tetragonal WVN2 (space group P4/mmm), at a pressure of 2.5 GPa / GGA-PBEsol / lattice parameter a 2.980 Å / cell length c 4.175 Å / calculated density 11.77 g/cm3 / avg. NN distance r_NN 2.087 Å / average W-site bond length (6 nearest neighbors) 2.101 Å
hexagonal TiPBr (space group P-6m2), biaxially strained by -0.75% in the (0001) plane / rVV10 / lattice parameter a 3.657 Å / cell length c 12.02 Å / calculated density 3.788 g/cm3 / avg. NN distance r_NN 2.532 Å / shortest Br–neighbor distance in the first coordination shell 2.690 Å / maximum first-shell bond length around bromine 2.690 Å
monoclinic SiO2 (space group C2/c), -1.5% uniaxial strain parallel to [010] / GGA-PBEsol / lattice parameter a 8.955 Å / cell parameter along the b axis 4.898 Å / cell length c 8.806 Å / calculated density 2.239 g/cm3 / avg. NN distance r_NN 1.615 Å / shortest O–neighbor distance in the first coordination shell 1.610 Å; vs experimental value: unstrained SiO2 (amorphous, fused quartz): density = 2200 kg/m³ (298 K)
rhombohedral In2PSb (space group R3m) / GGA-PBE / lattice parameter a 4.449 Å / cell length c 21.91 Å / calculated density 5.070 g/cm3 / avg. NN distance r_NN 2.659 Å
antiperovskite Ca3SnO (space group Pm-3m) / GGA-PBEsol / lattice parameter a 4.773 Å / calculated density 3.893 g/cm3 / avg. NN distance r_NN 2.584 Å / shortest Sn–neighbor distance in the first coordination shell 3.375 Å / maximum first-shell bond length around tin 3.375 Å; vs experimental value: a = 4.834 Å (diffraction)
hexagonal Bi2GaInS6 (space group P-6m2), +1.5% uniaxial strain parallel to [0001] / GGA-PBEsol / lattice parameter a 4.227 Å / cell length c 15.79 Å / calculated density 5.404 g/cm3 / avg. NN distance r_NN 2.548 Å / shortest In–neighbor distance in the first coordination shell 2.440 Å / maximum first-shell bond length around indium 2.642 Å
monoclinic TiGeSiO6 (space group P2), -3% uniaxial strain parallel to [010] / r2SCAN meta-GGA / lattice parameter a 5.340 Å / cell parameter along the b axis 5.753 Å / cell length c 5.489 Å / calculated density 2.726 g/cm3 / avg. NN distance r_NN 1.674 Å / shortest Si–neighbor distance in the first coordination shell 1.612 Å
orthorhombic KNi2F5 (space group Imma) / PBE+U / lattice parameter a 6.094 Å / cell parameter along the b axis 7.325 Å / cell length c 10.57 Å
tetragonal RuPt2Ni (space group P4/mmm), -1.2% uniaxial strain parallel to [110] / GGA-PBEsol / lattice parameter a 3.753 Å / cell length c 3.811 Å / calculated density 17.01 g/cm3 / avg. NN distance r_NN 2.637 Å / shortest Pt–neighbor distance in the first coordination shell 2.637 Å / maximum first-shell bond length around platinum 2.675 Å
orthorhombic ZrMo3S8 (space group Pmm2), biaxially strained by +1.2% in the (010) plane / PBE+D3(BJ) / lattice parameter a 3.266 Å / cell parameter along the b axis 11.90 Å / cell length c 5.701 Å / calculated density 4.763 g/cm3 / avg. NN distance r_NN 2.431 Å / shortest Zr–neighbor distance in the first coordination shell 2.499 Å
tetragonal InGa2P2As (space group I-4m2) / GGA-PBE / lattice parameter a 4.052 Å / cell length c 17.26 Å / calculated density 4.584 g/cm3 / avg. NN distance r_NN 2.452 Å
anti-rutile Ti2N / r2SCAN meta-GGA / lattice parameter a 4.943 Å / cell length c 3.028 Å / calculated density 4.927 g/cm3 / avg. NN distance r_NN 2.075 Å / shortest Ti–neighbor distance in the first coordination shell 2.075 Å / maximum first-shell bond length around titanium 2.076 Å; vs experimental value: a = 4.94, c = 3.03 Å (ε, tetragonal), density = 4.913 g/cm³ (X-ray density)